When Ba2InO4 in I4/mmm is calculated with mBEEF (remark: doubtful: it includes the strain energy of another functional's geometry), the energy of formation is -2.27 eV/atom.
When tetragonal Al2Ni2Y in I4/mmm is calculated with PET-OMat-S (machine-learned potential), the energy of formation is -0.60 eV/atom.
We ran LDA on monoclinic MoSe2Te2W in Cm (remark: doubtful: it includes the strain energy of another functional's geometry) and found that its energy of formation is -0.42 eV/atom.
We ran N12 on cubic Hf3NZn3 in Fd-3m (remark: doubtful: it includes the strain energy of another functional's geometry) and found that its energy of formation is -0.70 eV/atom.
When cubic IrPdV14 in Pm-3m is calculated with MACE-MPA-0 (machine-learned potential), the energy of formation is -0.16 eV/atom.
We ran PET-OMAD-S (machine-learned potential) on Sn3Ge5C2 in Imm2 and found that its energy of formation is 0.51 eV/atom.
We ran r2SCAN on orthorhombic Cr2In3O12Sc in Amm2 and found that its energy of formation is -1.99 eV/atom.
When monoclinic BeMnTe2 in Cm is calculated with PBEsol (remark: not the ground state), the energy of formation is -0.08 eV/atom.
We ran optB88-vdW on Sr2P in Fd-3m (remark: doubtful: it includes the strain energy of another functional's geometry) and found that its energy of formation is -0.97 eV/atom.
When monoclinic Ir4P3SbScTa2Y in Pm is calculated with PET-OMAD-S (machine-learned potential), the energy of formation is -0.70 eV/atom.
When FePd8CuNi in Cm is calculated with PET-OMat-S (machine-learned potential), the energy of formation is -0.06 eV/atom.
When hexagonal AsNaRb2 in P63/mmc is calculated with LDA (remark: doubtful: it includes the strain energy of another functional's geometry), the energy of formation is -0.38 eV/atom.
When Y6GeTe3Se2 in C2/m is calculated with HSE06 (remark: doubtful: it includes the strain energy of another functional's geometry), the energy of formation is -1.70 eV/atom.
When orthorhombic Al5CuPtSr in Imm2 is calculated with r2SCAN+D3(BJ)-ATM+SOC (remark: doubtful: it includes the strain energy of another functional's geometry), the energy of formation is -0.59 eV/atom.
We ran PBEsol on MgZnSiGeP4 in I-4 and found that its energy of formation is -0.29 eV/atom.
We ran SevenNet-l3i5 (machine-learned potential) on tetragonal BBi2Sc4 in I4/mmm and found that its energy of formation is -0.67 eV/atom.
We ran LDA on tetragonal Cu4HfZn4 in I4/mmm (remark: doubtful: it includes the strain energy of another functional's geometry) and found that its energy of formation is -0.06 eV/atom.
When tetragonal Ac4BrCl3O4 in I4mm is calculated with r2SCAN, the energy of formation is -3.48 eV/atom.
We ran PBEsol on monoclinic Ag2Au6Zn3 in C2/m and found that its energy of formation is -0.15 eV/atom.
We ran SevenNet-0 (machine-learned potential) on BaIrPtS2O4 in C2 and found that its energy of formation is -0.91 eV/atom.
We ran r2SCAN on monoclinic MnTaTi4 in C2/m and found that its energy of formation is -0.02 eV/atom.
We ran MACE-MPA-0+D3(BJ) (machine-learned potential) on monoclinic AlGa2InSe6 in C2/c and found that its energy of formation is -0.60 eV/atom.
We ran HSE06 on monoclinic Ge2Si in C2 and found that its energy of formation is 0.19 eV/atom.
When triclinic Au3Ge2 in P-1 is calculated with BEEF-vdW (remark: doubtful: it includes the strain energy of another functional's geometry), the energy of formation is 0.14 eV/atom.
We ran r2SCAN on ScCrW4 in Cm and found that its energy of formation is 0.20 eV/atom.
When monoclinic Sn2Te5 in C2/m is calculated with HSE06, the energy of formation is -0.10 eV/atom.
We ran PET-MAD-S 1.6 (machine-learned potential) on tetragonal CN4Nb8 in P4/mmm and found that its energy of formation is -0.97 eV/atom.
When Ag3Sn in P63/mmc is calculated with r2SCAN, the energy of formation is 0.03 eV/atom. Experiment gives Ag3Sn (Pmmn) a formation enthalpy of -18.8 kJ/mol (extrapolated from measurements at 327 to 427 K, at 298 K, by electromotive force measurements).
When monoclinic Ba4Bi4GeSn in Cm is calculated with r2SCAN, the energy of formation is -0.82 eV/atom.
We ran r2SCAN+D3(BJ) on monoclinic Mo3S10Ta2 in Cm and found that its energy of formation is -1.15 eV/atom.
We ran WC on monoclinic Ag3Au3HgMg2 in Cm (remark: doubtful: it includes the strain energy of another functional's geometry) and found that its energy of formation is -0.35 eV/atom.
When Ta3Mo4 in I4/mmm is calculated with r2SCAN, the energy of formation is -0.20 eV/atom.